At the r²SCAN level, LaScO3 [R3c] shows a calculated E_gap of 4.7 eV. Measurements on LaScO3 (Pnma) find a band gap of 6.0 eV (onset of optical conductivity).

At the HSE level, LiBH4 [I-4, tetragonal] shows a calculated E_gap of 7.2 eV.

At the HSE level, Na2LiCu3Se3 [Imm2, orthorhombic] shows a calculated E_gap of 1.1 eV.

According to r²SCAN, D022-TiGa3 [I4/mmm] has a calculated E_gap of 0.0 eV. Measurements on TiGa3 (I4/mmm) find a band gap of 0 eV (tetragonal, a metal, no gap).

According to HSE, Hg3Sb2F12 [P-1, triclinic] has a calculated E_gap of 3.0 eV.

At the HSE level, Hg3V2O8 [P2_1/c, monoclinic] shows a calculated E_gap of 4.0 eV.

At the r²SCAN level, La5Cu4P4O4Cl2 [I4/mmm, tetragonal] shows a calculated E_gap of 0.0 eV.

According to G0W0 with spin-orbit coupling, Ba2AsCl [P6_3/mmc, hexagonal] has a calculated E_gap of 2.3 eV.

At the HSE level, Rb2AgAuBr6 [C2/m, monoclinic] shows a calculated E_gap of 0.8 eV.

At the r²SCAN level, delafossite CoPdO2 [R-3m, rhombohedral] shows a calculated E_gap of 0.0 eV. When it is measured, the band gap is 0 eV (a metal, no gap).

According to rev-vdW-DF2, K2ZnH4 [Pnma] has a calculated E_gap of 4.2 eV.

According to HSE, ScNiP [F-43m, cubic] has a calculated E_gap of 0.9 eV.